crystal, symmetry, case, theory, remark, result, measured
LiNbO3-type magnesium titanate, -, "Ag_Mg defect, on 1 of 8 sublattice sites", HSE06, -, calculated largest energy gap near the Fermi level 2.401 eV; calculated energy gap between occupied and unoccupied states 1.326 eV; net spin magnetic moment per cell 1 μB; largest local spin magnetic moment μ_spin 0.512 μB, undoped MgTiO3 (R-3): band gap = 3.7 eV (298 K)
Sn3TeSe8, -, "P_Se defect (next to 3 Sn) in a sheet, on 1 of 24 sublattice sites", HSE06, -, calculated largest energy gap near the Fermi level 0.851 eV; calculated energy gap between occupied and unoccupied states 0.000 eV, -
Nb2SrBa3O9, #164, "Hf_Nb defect, on 1 of 4 sublattice sites", r2SCAN, -, calculated largest energy gap near the Fermi level 3.187 eV; calculated energy gap between occupied and unoccupied states 0.000 eV, -
ZnO (zinc oxide), #108, "Ga_Zn defect, on 1 of 16 sublattice sites", r2SCAN, -, calculated largest energy gap near the Fermi level 1.320 eV; calculated energy gap between occupied and unoccupied states 0.000 eV, "undoped ZnO (wurtzite, P63mc): band gap = 3.37 eV (bulk)"
wolframite-type gallium tantalate, -, "C_O defect (next to 2 Ga and 1 Ta), doped with 6.25% carbon", HSE06, -, calculated largest energy gap near the Fermi level 3.236 eV; calculated energy gap between occupied and unoccupied states 3.236 eV, "undoped GaTaO4 (P2/c): band gap = 4.61 eV (powder, diffuse reflectance)"
GaB4P4Sb, #82, -, HSE06, -, calculated largest energy gap near the Fermi level 1.687 eV; calculated energy gap between occupied and unoccupied states 1.687 eV, -
Pb5CdS6, P-3m1, "neutral Cd-on-Pb antisite (site 3 of 3), 36-atom cell", LDA, -, calculated largest energy gap near the Fermi level 0.789 eV; calculated energy gap between occupied and unoccupied states 0.789 eV, -
CdZn2Te3, #36, "Cd_Zn[0] defect, cell size N_atoms = 36", PBEsol, -, calculated largest energy gap near the Fermi level 1.036 eV; calculated energy gap between occupied and unoccupied states 1.036 eV, -
M-type gadolinium tantalate, #15, -, PBE0, -, calculated largest energy gap near the Fermi level 6.359 eV; calculated energy gap between occupied and unoccupied states 6.359 eV; largest local spin magnetic moment μ_spin 6.942 μB, -
Zn6S5Se, #6, -, r2SCAN, -, calculated largest energy gap near the Fermi level 2.400 eV; calculated energy gap between occupied and unoccupied states 2.400 eV, -
Ge3Si, #5, "Ga_Si defect (next to 3 Ge and 1 Si), on 1 of 6 sublattice sites", HSE06, -, calculated largest energy gap near the Fermi level 0.952 eV; calculated energy gap between occupied and unoccupied states 0.000 eV, -
MgVO3, Cmcm, "In substituting for V, 1 in 6", r2SCAN, -, calculated largest energy gap near the Fermi level 1.583 eV; calculated energy gap between occupied and unoccupied states 0.000 eV, -
NaBiF6, R-3, "neutral F vacancy, 32-atom cell", HSE06, -, calculated largest energy gap near the Fermi level 3.490 eV; calculated energy gap between occupied and unoccupied states 1.857 eV; net spin magnetic moment per cell 1 μB; largest local spin magnetic moment μ_spin 0.167 μB, -
Ba3W2O9, R-3c, "Cs substituting for Ba, 1 in 6", vdW-DF2, -, calculated largest energy gap near the Fermi level 3.266 eV; calculated energy gap between occupied and unoccupied states 0.372 eV, -
Sb2Se2Te, #166, "I_Te defect, on 1 of 7 sublattice sites", r2SCAN+D4, -, calculated largest energy gap near the Fermi level 0.646 eV; calculated energy gap between occupied and unoccupied states 0.000 eV, -
CaAl2O4 (monocalcium aluminate), #11, "Ti_Al defect (site 2 of 2), on 1 of 16 sublattice sites", HISS, doubtful, calculated largest energy gap near the Fermi level 4.319 eV, -
Ba2WO5, Pnma, -, DD-RSH-CAM, -, calculated largest energy gap near the Fermi level 5.381 eV; calculated energy gap between occupied and unoccupied states 5.381 eV, "band gap = 3.9 eV (powder, UV-vis diffuse reflectance)"
orthorhombic perovskite barium metaplumbate, -, "Se_O defect (5-fold site), on 1 of 18 sublattice sites", PBEsol, -, calculated largest energy gap near the Fermi level 0.311 eV; calculated energy gap between occupied and unoccupied states 0.311 eV, -
baddeleyite-type titanium dioxide, #14, "Y_Ti defect, doped with 25% yttrium", PBEsol+U, -, calculated largest energy gap near the Fermi level 2.016 eV; calculated energy gap between occupied and unoccupied states 0.669 eV, "undoped TiO2 (anatase, I41/amd): band gap = 3.2 eV (bulk value)"
rhombohedral LaAlO3, R-3c, "Mo substituting for Al, 1 in 8", HSE06, doubtful, calculated largest energy gap near the Fermi level 3.088 eV, "undoped LaAlO3 (perovskite, R-3c): band gap = 5.6 eV"
SiN2, Pa-3, "As substituting for N, 1 in 16", HSE06, -, calculated largest energy gap near the Fermi level 4.664 eV; calculated energy gap between occupied and unoccupied states 4.664 eV, -
cubic copper nitride, -, -, r2SCAN0, -, calculated largest energy gap near the Fermi level 1.728 eV; calculated energy gap between occupied and unoccupied states 1.728 eV, "optical gap = 1.92 eV (anti-ReO3, UV-vis absorption)"
In8P3As5, #160, -, r2SCAN, -, calculated largest energy gap near the Fermi level 0.317 eV; calculated energy gap between occupied and unoccupied states 0.317 eV, -
Ga3InSe4Te2, #8, "S_Te defect (next to 3 Ga), doped with 8.33% sulfur", HSE06, -, calculated largest energy gap near the Fermi level 1.454 eV; calculated energy gap between occupied and unoccupied states 1.454 eV, -